DFT results

[DFT-HSE06] Ga2KCsO4 (No. 61): calculated VBM–CBM gap = 4.76 eV
[HSE06 with spin-orbit coupling] Ge4AsTe4 (Cm): bandgap calculated using HSE06 with SOC = 0.44 eV, VBM spin splitting (HSE06) = 175 meV, CB-edge spin splitting Δc from HSE06 = 27 meV, HSE06 k-linear spin-splitting coefficient at the CBM = 0.79 eV Å, HSE06 Rashba fraction of the CBM spin texture = 91 %, fraction of the CBM spin texture along a single axis (HSE06) = 69 %
[HSEsol] CaKICl4 (No. 74): cell volume per atom = 32.2 Å³/atom
[Boltzmann equation in r2SCAN] CuPN2 (No. 166), temperature: 300: κl,avg at T = 300 K (r²SCAN) = 121.6 W/(m·K), 300 K lattice thermal conductivity (LTC) in the lowest-κ direction from r2SCAN Boltzmann transport calculations = 118.83 W/(m·K), max/min LTC anisotropy at 300 K (DFT-r2SCAN + BTE) = 1.07, mean relative spectral width of the phonon modes at 300 K from Boltzmann transport theory at the r²SCAN level = 0.46 %, wave-like tunneling fraction of the lattice thermal conductivity at 300 K from the Boltzmann transport equation with r2SCAN = 0.36 %
[DFT-r2SCAN] LaAgZnTeO6 (P21), (101) surface: surface energy = 0.86 J/m^2
[r2SCAN+rVV10] MgSi2B2 (No. 164): cell volume per atom = 12.0 Å³/atom
[r2SCAN with independent particles and HSE06's gap, at long wavelengths] Al2ZnMgSb2Te2 (No. 4), gap: HSE06, wavelength: 633, thickness: 500: static refractive index in the independent-particle approximation = 2.83, Δn(ω→0) in the IPA = 0.011
[Boltzmann equation in r2SCAN+rVV10] LaTlTeSe (No. 216), temperature: 300: isotropic average of the lattice thermal conductivity tensor at 300 K (Boltzmann transport, r2SCAN meta-GGA) = 0.90 W/(m·K), 300 K lattice thermal conductivity (LTC) in the lowest-κ direction from r2SCAN Boltzmann transport calculations = 0.90 W/(m·K), max/min LTC anisotropy at 300 K (DFT-r2SCAN + BTE) = 1.00, mean relative spectral width of the phonon modes at 300 K from Boltzmann transport theory at the r²SCAN level = 2.92 %, wave-like tunneling fraction of the lattice thermal conductivity at 300 K from the Boltzmann transport equation with r2SCAN = 13.53 %
[Boltzmann equation in the hybrid HSE06+D3] WSeS (tungsten sulfide selenide) (No. 187), temperature: 300: HSE06-BTE ⟨κl⟩ at 300 K = 78.30 W/(m·K), HSE06 Boltzmann-transport lattice thermal conductivity κl along the poorest-conducting direction at 300 K = 3.96 W/(m·K), HSE06 Boltzmann-transport lattice thermal conductivity anisotropy (highest/lowest direction) at 300 K = 29.19, mode-averaged relative phonon linewidth ⟨Γ/ω⟩ (HSE06 + BTE, 300 K) = 0.15 %, κC/(κP + κC) at 300 K (phonon BTE, HSE06) = 0.03 %
[DFT-PBEsol] HfN (hafnium(III) nitride) (No. 194): bulk modulus = 282 GPa; vs measured: HfN (Fm-3m): bulk modulus 260 GPa
[r2SCAN+rVV10] 2H-LiNbS2 (P63/mmc): cell volume per atom = 15.7 Å³/atom; vs measured: volume 15.49 Å³/atom (diffraction)
[r2SCAN+U] NiTiO3 (nickel titanium oxide) (No. 161): formation enthalpy = -2.47 eV per atom; vs measured: NiTiO3 (R-3): formation enthalpy -1202 kJ/mol (298 K, Kubaschewski's thermochemical tables)
[DFT-r2SCAN] SrZn2As2 (P-3m1), temperature: 300: largest principal value of the r2SCAN BTE lattice thermal conductivity tensor at 300 K = 5.87 W/(m·K), r2SCAN-BTE orientationally averaged lattice thermal conductivity at 300 K in the isotopically pure limit = 5.05 W/(m·K), four-phonon contribution to the total scattering rate of heat-carrying phonons at 300 K (BTE, r2SCAN) = 7.5 %, phonon mean free path at 50% cumulative lattice thermal conductivity at 300 K (BTE, r2SCAN) = 45.8 nm, lattice thermal conductivity along the a axis at 300 K from the Boltzmann transport equation with r2SCAN = 5.87 W/(m·K), lattice contribution to the thermal conductivity along b at 300 K (Boltzmann transport, r2SCAN meta-GGA) = 5.87 W/(m·K)
[r2SCAN with independent particles and HSE06's gap, where absorption reaches 1 per μm] YZr2Pt2AuSb4 (I-42d) (remark: by direct transitions alone, 0.37 eV above the indirect gap): absorption onset (α = 1 μm⁻¹) = 1.10 eV
[DFT-HSE06] LiAlW2Si3N8 (P63/mmc): calculated Eg (direct) = 2.65 eV, calculated Eg^SOC = 2.57 eV
[Boltzmann equation in r2SCAN+rVV10, with Mg's mass set to 65.4] Cd2MgAs2 (No. 142), temperature: 300, mass of: Mg, mass: 65.4: Tr(κph)/3 at T = 300 K from the phonon Boltzmann equation at the r2SCAN level, with one atomic species assigned a different mass = 0.87 W/(m·K), r2SCAN Boltzmann-transport lattice thermal conductivity κl along the best-conducting direction at 300 K after mass substitution on one element = 0.92 W/(m·K), lattice thermal conductivity along the least conductive direction at 300 K (BTE, r2SCAN, one element's atomic mass modified) = 0.75 W/(m·K), ratio of maximum to minimum directional lattice thermal conductivity at 300 K from the Boltzmann transport equation with r2SCAN and an altered atomic mass for one element = 1.22, r2SCAN BTE isotope-pure κph at T = 300 K, averaged over directions, with one element assigned a different mass = 0.87 W/(m·K), mean fractional linewidth ⟨Γ/ω⟩ at T = 300 K from the phonon BTE (r2SCAN, one element assigned a different mass) = 3.93 %
[DFT-r2SCAN] AlB2-type yttrium diboride: modulus of rigidity (G) = 158 GPa, elastic modulus = 360 GPa
[DFT-r2SCAN] Al3Pt7O6 (No. 164): cell volume per atom = 11.8 Å³/atom
[derived from AMSET without the carriers' screening of phonons (r2SCAN's bands fitted to HSE06's, with spin-orbit coupling), and from the phonons' Boltzmann equation (r2SCAN+rVV10)] SnGeS2 (No. 14), temperature: 300: n-type zT_max at 600 K with κ_lat extrapolated from 300 K = 0.76
[HSE06 with spin-orbit coupling where it matters, at 300 K] AgLaBaO2 (No. 63), carriers: holes: density of states effective mass of holes calculated with the HSE06 hybrid functional = 0.93 mₑ
[HSE06 with independent particles, at long wavelengths] Mn2PbTlSeBr5 (No. 38), wavelength: 193: long-wavelength refractive index (HSE06-IPA) = 2.24, static birefringence Δn (HSE06, IPA) = 0.030
[AMSET without the carriers' screening of phonons (r2SCAN's bands fitted to HSE06's, with spin-orbit coupling)] Li5BaYCdBi2Sb2 (P3m1), temperature: 600, bands: hse06, carriers: electrons, doping: 19: electron mobility at 600 K (AMSET) = 23 cm²/(V s), electron mobility μe at 600 K along the second-highest-mobility axis (AMSET) = 29 cm²/(V s), POP share of the total electron scattering rate at 600 K (pure crystal) = 94 %, 1/τ_POP (electrons, pure crystal, 600 K) = 130.9 per ps, electron mobility at n = 10¹⁹ cm⁻³ and 600 K (AMSET) = 22 cm²/(V s), electrical conductivity at an electron concentration of 10¹⁹ cm⁻³ and 600 K (AMSET) = 76 S/cm
[DFT-r2SCAN] InPd (No. 221): ratio of the two largest principal plasma energies (smaller/larger) = 1, solar absorptance αs (flat surface) = 30 %, T_vis (daylight, 10 nm thick film) = 45 %, −ε1/ε2 at 633 nm = 0.56, reflectance at 633 nm = 48 %, reflectivity difference ΔR between polarisations at λ = 633 nm = 0 points
[DFT-r2SCAN] V3Cr3Al2 (Ia-3d): ρ_calc = 5.51 g/cm³, energy above the lowest-energy combination of other phases = 113 meV per atom, cohesive energy = 4.04 eV per atom, DOS at EF = 0.78 per eV per atom